DFT results

Within vdW-DF3-opt2, Sr-122 (SrFe2As2) (space group I4/mmm, no. 139) (remark: without LO-TO splitting) is found to have an ω_max(Γ) of 295 cm⁻¹. In the lab, SrFe2As2 (I4/mmm) shows a highest zone-centre phonon of 264 cm⁻¹ (tetragonal ThCr2Si2 type, 300 K, polarized Raman scattering).
alpha-lithium iridate (space group C2/m, no. 12) was studied in vdW-DF3-opt2 (remark: without LO-TO splitting), where its ω_max(Γ) equals 598 cm⁻¹. In experiments on Li2IrO3 (C2/m), the highest zone-centre phonon is 640 cm⁻¹ (powder, micro-Raman).
Within PBE+U, zircon-type lutetium orthovanadate (remark: without LO-TO splitting) is found to have an ω_max(Γ) of 882 cm⁻¹. In experiments on it, the highest zone-centre phonon is 900 cm⁻¹ (single crystal, polarized micro-Raman spectroscopy).
o-terbium manganite was studied in AM05 (remark: without LO-TO splitting), where its ω_max(Γ) equals 629 cm⁻¹. As measured, it has a highest zone-centre phonon of 644.4 cm⁻¹ (orthorhombic perovskite, single crystal, 300 K, far-infrared reflectivity).
zinc-blende ZnSe was studied in r2SCAN-L (remark: without LO-TO splitting), where its ω_max(Γ) equals 200 cm⁻¹. As measured, ZnSe (F-43m) has a highest zone-centre phonon of 205 cm⁻¹ (zinc blende, powder, 300 K, Raman scattering).
rhombohedral chromium(III) bromide was studied in revTPSS (remark: it relaxed far from the starting structure; without LO-TO splitting), where its ω_max(Γ) equals 304 cm⁻¹. Measurements on it find a highest zone-centre phonon of 278 cm⁻¹ (rhombohedral BiI3 type, single crystal, Raman spectroscopy).
9R-BaRuO3 (space group R-3m) was studied in BLYP (remark: without LO-TO splitting), where its ω_max(Γ) equals 594 cm⁻¹. Experimentally, BaRuO3 (R-3m) has a highest zone-centre phonon of 625 cm⁻¹ (9-layer polytype, single crystal, 300 K, Raman scattering).
spinel ZFO was studied in PBE+U (remark: without LO-TO splitting), where its ω_max(Γ) equals 612 cm⁻¹. As measured, it has a highest zone-centre phonon of 647 cm⁻¹ (spinel, 300 K, Raman spectroscopy).
Within HSEsol, CrO6Sc3 (space group R-3, no. 148) (remark: without LO-TO splitting) is found to have an ω_max(Γ) of 723 cm⁻¹.
Within revPBE+D3, CsCl-type TlI (space group Pm-3m) (remark: D3 may have made this false; too near zero to be told from an imaginary frequency; without LO-TO splitting) is found to have an ω_max(Γ) of 4 cm⁻¹. When TlI (Pm-3m) is measured, the zone-centre TO phonon is 53 cm⁻¹ (CsCl type, infrared absorption).
gurimite (barium orthovanadate) was studied in rev-vdW-DF2 (remark: without LO-TO splitting), where its ω_max(Γ) equals 848 cm⁻¹.
Within PET-OMat, harmonic, on a structure that the potential relaxed and DFT didn't, zinc-blende HgSe (space group F-43m) (remark: without LO-TO splitting) is found to have an ω_max(Γ) of 115 cm⁻¹. When it is measured, the highest zone-centre phonon is 133 cm⁻¹ (90 K, Raman scattering).
Within revTPSS, matlockite-type bismuthyl chloride (remark: without LO-TO splitting) is found to have an ω_max(Γ) of 474 cm⁻¹.
diamond cubic tin was studied in revPBE (remark: without LO-TO splitting), where its ω_max(Γ) equals 168 cm⁻¹. When Sn (diamond cubic (alpha-Sn), Fd-3m) is measured, the highest zone-centre phonon is 198 cm⁻¹ (film, 300 K, Raman spectroscopy).
tetragonal barium molybdate was studied in r2SCAN+D4 (remark: without LO-TO splitting), where its ω_max(Γ) equals 910 cm⁻¹. As measured, BaMoO4 (I41/a) has a highest zone-centre phonon of 892 cm⁻¹ (spontaneous Raman).
orthorhombic NGO was studied in LAK (remark: without LO-TO splitting), where its ω_max(Γ) equals 672 cm⁻¹.